DFT results

According to rev-vdW-DF2, the (100) face of Sc2Co2Zn (Immm) (9.8 Å thick layer) has an average DOS within approximately ±0.2 eV of the Fermi level of 0.754 states/eV per atom. At the GGA-PBEsol level, Ni substituting for Fe in Nb5Fe (P4/mmm) (1 in 4) shows an average DOS within approximately ±0.4 eV of the Fermi level of 1.039 states/eV per atom, a degree of spin polarisation around E_F of 3.71 %, a cell spin magnetic moment of 1.147 Bohr magnetons and a maximum spin magnetic moment on a single atom of 1.072 Bohr magnetons. According to HSE06 hybrid DFT, a neutral Ta vacancy (site 2 of 5) in Ta5VCN5 (P3m1) (48-atom cell, μ_i = μ_i(pure element)) (remark: doubtful: it includes the strain energy of another functional's geometry) has a formation enthalpy of 4.29 eV. At the DFT-LDA level, a Cl substitutional on Se (site 3 of 3) in SbSe (P-3m1) (sublattice concentration 1/24) (remark: doubtful: it includes the strain energy of another functional's geometry) shows an energy of substitution of -0.23 eV. At the DFT-LDA level, CoPdSi (P4/nmm) shows an average DOS within approximately ±0.4 eV of the Fermi level of 0.852 states/eV per atom. According to HSE06 hybrid DFT, ordered Ba0.25Ca0.75Se (Imma) has an average volume per atom of 29.1 Å^3/atom. At the BEEF-vdW level, a Li substitutional on Hg in CdHg2Te3 (F222) (sublattice concentration 1/10) shows an average DOS within approximately ±0.4 eV of the Fermi level of 0.349 states/eV per atom. According to r²SCAN+rVV10, a Bi substitutional on Zn (site 1 of 3) in MgCdZn6S8 (P-42m) (sublattice concentration 1/12) has an energy of substitution of 3.62 eV. According to r2SCAN meta-GGA, the (11-20) surface of Sc4IrCoNi2 (R-3m) (8.9 Å film) has an average nearest-neighbour interatomic distance of 2.614 Å, a film thickness measured between the outermost atomic centers of 6.822 Å and a minimum nearest-neighbour distance of 2.498 Å. Experimentally, HfGe (Pnma) has a band gap of 0 eV (metallic, no gap). According to HSE06 hybrid DFT, HfGe (Cmcm) has a theoretical band-gap energy of 0.00 eV. At the r²SCAN+rVV10 level, the (001) face of Co4CuSe8 (F-43m) (9.8 Å thick layer) shows an average DOS within approximately ±0.2 eV of the Fermi level of 0.600 states/eV per atom. At the r2SCAN meta-GGA level, the (100) surface of Ag2Al (C2/c) (7.1 Å film) shows a surface energy σ of 1.06 J/m2. At the HISS level, a neutral Ba vacancy in Ba2GaAl4Si3 (P-4m2) (30-atom cell) shows an average DOS within approximately ±0.4 eV of the Fermi level of 0.229 states/eV per atom. According to vdW-DF-C09, a Sc substitutional on Nb (next to 3 In, 12 Mn and 1 Nb) in Nb3Mn7FeIn (P3m1) (sublattice concentration 1/9) (remark: doubtful: it includes the strain energy of another functional's geometry) has an energy of substitution of -0.12 eV. According to r²SCAN+D3(BJ)-ATM+SOC, the (001) face of lisiguangite (CuPtBiS3) (12.5 Å thick layer) (remark: doubtful: it includes the strain energy of another functional's geometry) has a surface energy σ of 0.48 J/m2. According to DFT-LDA, a S substitutional on Cl in Sb4O5Cl2 (P21/c) (sublattice concentration 1/8) has a cell spin magnetic moment of 1 Bohr magnetons and a maximum spin magnetic moment on a single atom of 0.428 Bohr magnetons.